DFT results

Formula; Symmetry; Case; measured; Functional; Remark; Result
antifluorite K2S; -; -; volume = 33.65 Å³/atom (diffraction); PBEsol; -; cell volume per atom 33.0 Å³/atom
TiNiCuSi2; I-4m2, no. 119; -; -; MACE-MPA-0 (machine-learned potential); -; B_0 150 GPa
Si3N; P6_322, no. 182; -; -; TM; -; cell volume per atom 11.9 Å³/atom
CoIr7; Fm-3m, no. 225; -; -; LDA; -; total magnetic moment per atom 0.00 μB per atom
paraelectric BaAl2O4; -; under uniaxial strain of +1.5% in the [1-100] direction, other dimensions fixed; -; rigid-ion Morse (force field); -; lowest ω_opt(Γ) (< 0 if imaginary) 54.23 1/cm
RbIBr; C2/m; -; -; r2SCAN; -; calculated E_gap 2.26 eV
Ba2Ca4HfO8; I4/mmm, no. 139; -; -; revPBE0+SOC; -; "isotropic shear modulus μ (Hill approximation) 46.44 GPa; Hill-averaged Young's modulus 118.8 GPa; max. Γ phonon freq. (computed cell) 597.4 1/cm; VRH Poisson's ratio 0.279; longitudinal wave velocity of the polycrystalline aggregate 5.642 km/s; transverse sound velocity v_t of the polycrystalline aggregate 3.124 km/s"
Sb2Se2BrCl; Pm; -; -; HSE03; doubtful: it includes the strain energy of another functional's geometry; energy of mixing ΔE_mix (reference states: SbSeCl and SbSeBr, both in space group P3m1) -0.156 meV per atom
Ba3BiO; Pm-3m; -; -; PBEsol; -; "VRH Poisson's ratio 0.255; longitudinal wave velocity of the polycrystalline aggregate 3.316 km/s; transverse sound velocity v_t of the polycrystalline aggregate 1.903 km/s; θ_D from elastic constants 200.5 K"
In2BAlSb4; Pm, no. 6; -; -; r2SCAN; -; lowest ω_opt(Γ) (< 0 if imaginary) 26.46 1/cm
TaNb2Mo3; P4/mmm, no. 123; -; -; PBEsol; -; "near-Fermi-level density of states (DOS, window half-width ≈ 0.2 eV) 0.584 states/eV per atom; isotropic shear modulus μ (Hill approximation) 91.18 GPa; Hill-averaged Young's modulus 242.6 GPa; c11 415.8 GPa; c12 147.4 GPa; c13 150.3 GPa"
PdZn3; P6_3/mmc, no. 194; -; -; PBEsol; -; cell volume per atom 13.7 Å³/atom
W3Mo6Mn2Cr; Imm2; -; -; HSE06; -; "near-Fermi-level density of states (DOS, window half-width ≈ 0.4 eV) 0.502 states/eV per atom; energy of mixing ΔE_mix (reference states: WMo2Cr and WMo2Mn, both in space group F-43m) -6.913 meV per atom"
Ti2Se; P6_3/mmc, no. 194; (0001) biaxial strain, ε_∥ = -3.6%, ε_⊥ = 0; -; HSE06; -; calculated E_gap 0.00 eV
PtCu3; Cmmm, no. 65; -; -; PET-OMAD-S (machine-learned potential); -; cell volume per atom 12.4 Å³/atom
wurtzite CdS; P63mc; +2% uniaxial strain along [0001]; "unstrained CdS (P63mc): density = 4.82 g/cm³ (300 K); unstrained CdS (wurtzite, P63mc): a = 4.16, c = 6.76 Å (300 K)"; r2SCAN; -; "length of lattice vector a 4.141 Å; c-axis lattice parameter 6.909 Å; calculated density 4.677 g/cm³; mean nearest-neighbour distance 2.551 Å; smallest first-neighbour distance of sulfur 2.551 Å; distance from sulfur to the furthest atom in its first coordination sphere 2.563 Å"
MgMnPt2; Pmmm, no. 47; P = 4.5 GPa; -; HSE12; -; calculated E_gap 0.00 eV
SnPtS2SeTe; Cm, no. 8; -; -; vdW-DF3-opt1; -; cell volume per atom 22.6 Å³/atom
ScTiMo4; F-43m, no. 216; in the ScHfMo4 lattice; -; vdW-DF; -; near-Fermi-level density of states (DOS, window half-width ≈ 0.2 eV) 0.841 states/eV per atom
Ti2Mo2CN; Imm2, no. 44; -; -; r²SCAN+SOC; -; calculated E_gap 0.00 eV
SrCaSn2TeS3; Pm, no. 6; -; -; HSE06; -; calculated lowest direct band-gap energy E_dir 1.542 eV
BaSbSi; P-6m2, no. 187; -; -; PBEsol; -; cell volume per atom 30.5 Å³/atom
SrAg5; P6/mmm, no. 191; -1.5% biaxial strain parallel to (11-20); -; CHGNet 0.3.0 (machine-learned potential); -; "energy difference ΔE with respect to the unstrained lattice 2.197 meV per atom; ⟨σ_∥⟩ (tension positive) -1.113 GPa"
Au7Sn; Fm-3m, no. 225; -; -; PBEsol; -; near-Fermi-level density of states (DOS, window half-width ≈ 0.2 eV) 0.307 states/eV per atom